Comparing methods with experiment: band gap

HfSiS (P4/nmm). In the lab it is 0 eV (PbFCl-type tetragonal, metallic, no gap). Calculations give 0.00 eV with RPBE, 0.00 eV with DFT-LDA, 0.00 eV with HSE06 hybrid DFT, 0.00 eV with DFT (PBEsol) and 0.00 eV with DFT (PBE).

FeAs2 (Pnnm). Measurements give 0.22 eV (marcasite/loellingite type, thermal gap, from slope Eg/2kT, intrinsic above 170 K, resistivity vs temperature). Calculations give 1.59 eV with MN12-SX, 0.49 eV with GW (G0W0@r2SCAN), 0.22 eV with DFT (PBEsol), 0.28 eV with DFT (PBE) and 0.51 eV with r2SCAN meta-GGA.

LaIr3 (R-3m). In the lab it is 0 eV (a metal, no gap). Calculations give 0.00 eV with DFT (PBE), 0.00 eV with rev-vdW-DF2, 0.00 eV with DFT (PBEsol), 0.00 eV with HSE06 hybrid DFT and 0.00 eV with DFT-LDA.

layered perovskite KLaTiO4. Experiment gives 4.09 eV (powder). Calculations give 4.12 eV with HSE06 hybrid DFT, 2.40 eV with DFT (PBE), 2.40 eV with DFT (PBEsol), 2.90 eV with r2SCAN meta-GGA and 2.38 eV with DFT-LDA.